With RPBE, we obtain for ditantalum pentoxide (Ta₂O₅) in No. 65 (+2% biaxial strain in (100), no Poisson relaxation) a strain energy of 18.10 meV atom⁻¹ and an average in-plane stress (tensile positive) of 9.803 GPa.
With DFT-PBEsol, we obtain for Ga2Al4As3Sb3 in Cm a V/N of 25.8 A^3/atom.
With SevenNet-0+D3(BJ) (machine-learned potential), we obtain for a sheet of CdPbO2 (-2% biaxial strain in its plane) a strain energy of 5.327 meV atom⁻¹ and an avg. in-plane σ2D (tension > 0) of -0.986 N/m.
Calculations on Zr₃CN₂ in No. 139 with DFT-PBEsol yield a mass per unit volume of 7.157 g/cm³, a mean nearest-neighbour distance of 2.286 Å, a lattice parameter a of 3.245 Å, a lattice parameter c of 13.83 Å and an avg. NN distance at the Zr site (6 neighbors) of 2.298 Å.
With DFT-PBEsol, we obtain for Sc2YN3 in P-3m1 (+0.5% biaxial strain in the (0001) plane) a lattice parameter a of 3.272 Å, a lattice parameter c of 7.955 Å, a mass per unit volume of 4.970 g/cm³, a mean nearest-neighbour distance of 2.293 Å, a minimum first-shell distance around Y of 2.371 Å and a distance from yttrium to the furthest atom in its first coordination sphere of 2.371 Å.
With SCAN, we obtain for MnFeBi in P-62m (remark: doubtful: it includes the strain energy of another functional's geometry) a ΔEf of 0.44 eV/atom.
Calculations on MgCu₂SiSe₄ in No. 31 (uniaxial strain ε = -4.5% along [100]) with DFT-r2SCAN yield a V/N of 21.6 A^3/atom. Measurements on unstrained MgCu2SiSe4 (Pmn21) find a volume of 21.98 Å³/atom (293 K, diffraction).
With DFT-PBE, we obtain for Ba₂LaTaO₆ in No. 123 a mass per unit volume of 6.739 g/cm³, a mean nearest-neighbour distance of 2.287 Å, a lattice parameter a of 4.389 Å, a lattice parameter c of 8.834 Å and an avg. NN distance at the La site (6 neighbors) of 2.297 Å.
Calculations on cubic perovskite SrFeO3 in Pm-3m (no spin) with DFT-PBEsol yield a V/N of 10.6 A^3/atom.
With DFT (LDA), we obtain for MgScSe2I in I-4m2 (remark: doubtful) an electron effective mass of 0.63 m_0.
With HSE06@PBE, we obtain for YGa₂AlN₄ in No. 6 (uniaxial strain ε = -1.6% along [100]) a theoretical electronic band gap of 2.46 eV.
Calculations on FeCoPdNi in No. 47 with DFT-PBE yield a V/N of 12.3 A^3/atom.
Calculations on calcite-type iron(III) borate (uniaxial strain ε = -0.8% along [0001]) with MACE-MPA-0 (machine-learned potential) (remark: not the ground state) yield a strain energy of 0.346 meV atom⁻¹ and a tension-positive uniaxial stress of -1.503 GPa.
With SevenNet-0 (machine-learned potential), we obtain for PbSrZr₂O₆ in No. 225 (remark: without LO-TO splitting) a highest phonon wavenumber at q = 0 (without LO–TO splitting) of 811 1/cm.
Calculations on CrB-type HfAl (at p = 20 GPa) with DFT-PBEsol yield a V/N of 16.3 A^3/atom.
With DFT (LDA), we obtain for ordered In₀.₂₅Ga₀.₇₅N in No. 8 (+1.5% isotropic strain within the (100) plane) a V/N of 12.3 A^3/atom.